Calculated properties

Task: estimate the mBEEF result for the (11-20) surface of SrCa2N2 (strontium calcium nitride) (P-3m1, trigonal) (5.9 Å film).
Answer: calculated band-gap energy 0.63 eV

Task: estimate the GGA-PBEsol result for a neutral Ru-on-Cu antisite in Ru2CoCu (P-6m2) (36-atom cell).
Answer: electronic density of states near the Fermi level (within about 0.4 eV) 1.097 states/eV per atom, DOS spin polarization near EF 11.96 % and maximum local spin moment 1.296 μ_B

Q: What does GGA-PBEsol give for Sc2In3GaN6 (scandium indium gallium nitride) (C2/m, monoclinic)?
A: The VRH shear modulus G is 112.6 GPa, the Hill-averaged Young's modulus is 282.6 GPa, the Poisson's ratio (Voigt–Reuss–Hill average) is 0.256, the longitudinal sound speed in the polycrystalline material is 6.997 km/s and the polycrystalline transverse sound velocity is 4.009 km/s.

Task: estimate the PET-OMAD-S (machine-learned potential) result for Ba2NH (P-3m1).
Answer: enthalpy of formation -0.58 eV per atom

Q: What does r²SCAN give for La2Zn4GaAl3 (C222)?
A: The unit-cell edge length a is 6.085 Å, the unit cell dimension b is 6.120 Å and the unit-cell edge length c is 10.64 Å.

Q: What does HSE give for KNaPdS2 (potassium sodium palladium sulfide) (Cmc2_1, orthorhombic)?
A: The calculated largest Eg near the Fermi energy is 2.256 eV and the calculated highest occupied to lowest unoccupied eigenvalue gap is 2.256 eV.

Task: estimate the DD-RSH-CAM result for Ga5Al2N7 (gallium aluminum nitride) (R3m, rhombohedral) (remark: doubtful: the k-mesh, or the interpolation on it, may be too coarse).
Answer: calculated largest Eg near the Fermi energy 4.980 eV and calculated highest occupied to lowest unoccupied eigenvalue gap 4.980 eV

Q: What does GGA-PBEsol give for a Ge-for-Pd substitution (Ge_Pd) in delta-Pd2Al3 (P-3m1, trigonal) (5.56% Ge)?
A: The electronic density of states near the Fermi level (within about 0.4 eV) is 0.221 states/eV per atom.

Task: estimate the r²SCAN+rVV10 result for a free-standing 2D crystal of NiCO5 (P1, triclinic) (2 layers) (remark: doubtful: the run may have ended in a false, metastable or unconverged electronic or spin state).
Answer: maximum local spin moment 1.474 μ_B

Task: estimate the HSE result for an O-for-N substitution (O_N) (site 1 of 2) in Al6N2P3As (Cm, monoclinic) (1 in 6).
Answer: calculated highest occupied to lowest unoccupied eigenvalue gap 0.527 eV, total magnetization of the cell 1 μ_B and maximum local spin moment 0.099 μ_B

Task: estimate the r²SCAN result for Tl5BiTe4 (thallium bismuth telluride) (C2/m, monoclinic).
Answer: V/N 36.8 Å³ per atom

Q: What does HSE give for an intermetallic Hf3RhCu2(110) slab (P4/mmm, tetragonal) (9.2 Å film) (remark: doubtful: it includes the strain energy of another functional's geometry)?
A: The surface energy γ is 1.72 J/m2.

Task: estimate the r²SCAN result for the (100) surface of IrBiS (Pca21) (9.2 Å film).
Answer: surface energy γ 0.98 J/m2

Task: estimate the GGA-PBEsol result for an intermetallic BaCa2Mg2In2(11-20) slab (R-3m, rhombohedral) (10.2 Å film).
Answer: surface energy γ 0.72 J/m2

Task: estimate the TM result for a neutral vacancy on the Co sublattice (V_Co) (next to 8 Co, 1 Mo and 3 Ta) in intermetallic Ta2MoCo9 (P-3m1, trigonal) (36-atom cell, from the pure elements) (remark: doubtful: it includes the strain energy of another functional's geometry).
Answer: formation enthalpy 2.36 eV

Q: What does HSE give for the (001) surface of TaO2 (tantalum oxide) (P2_1/c, monoclinic) (5.1 Å film)?
A: The calculated Eg^dir is 1.630 eV.
Experimentally, TaO2 (P42/mnm) has a band gap of 0.3 eV (film, spectroscopic ellipsometry).

Q: What does PET-OMat-S (machine-learned potential) give for intermetallic Fe2CoPt2Ni (P4mm, tetragonal) (remark: without LO-TO splitting)?
A: The highest optical phonon frequency at Γ is 252 cm⁻¹.

Q: What does HSE give for a neutral O vacancy (next to 1 Si) in Zn2Si3O8 (C2/m) (39-atom cell)?
A: The calculated largest Eg near the Fermi energy is 4.226 eV and the calculated highest occupied to lowest unoccupied eigenvalue gap is 4.226 eV.

Q: What does r²SCAN+SOC give for a LaRu2GeSi(100) slab (I4mm, tetragonal) (4.2 Å film)?
A: The workfunction is 4.06 eV.

Q: What does r²SCAN give for a neutral native O interstitial (O_i) in Sr2AgAuO4 (strontium silver gold oxide) (C2/m, monoclinic) (24-atom cell)?
A: The maximum host-atom displacement Δr_max is 1.196 Å.

Task: estimate the HSE result for the (100) surface of Ti8ZnSb2 (titanium zinc antimonide) (C2/m, monoclinic) (13.5 Å film) (remark: doubtful: it includes the strain energy of another functional's geometry).
Answer: surface energy γ 1.38 J/m2

Task: estimate the PBEsol+DMFT result for Hf2NiAsP (P6_3/mmc, hexagonal).
Answer: maximum dynamically screened moment of a d shell in the paramagnetic state 0.030 μ_B and highest instantaneous on-site magnetic moment of the d electrons 0.965 μ_B

Q: What does r²SCAN+rVV10 give for a free-standing 2D crystal of CuP2BiSe6 (R-3, rhombohedral) (2 layers)?
A: The IP is 5.66 eV.

Task: estimate the HSE result for CaPdRuGe2 (calcium palladium ruthenium germanide) (I-4m2, tetragonal).
Answer: electronic density of states near the Fermi level (within about 0.4 eV) 0.269 states/eV per atom